How well do first-principles methods describe Er2RhSi3 (P63/mmc)?

Volume: calculated: r2SCAN+rVV10 18.32 Å³/atom; DFT-r2SCAN 18.45 Å³/atom | expt.: 18.42 Å³/atom (diffraction)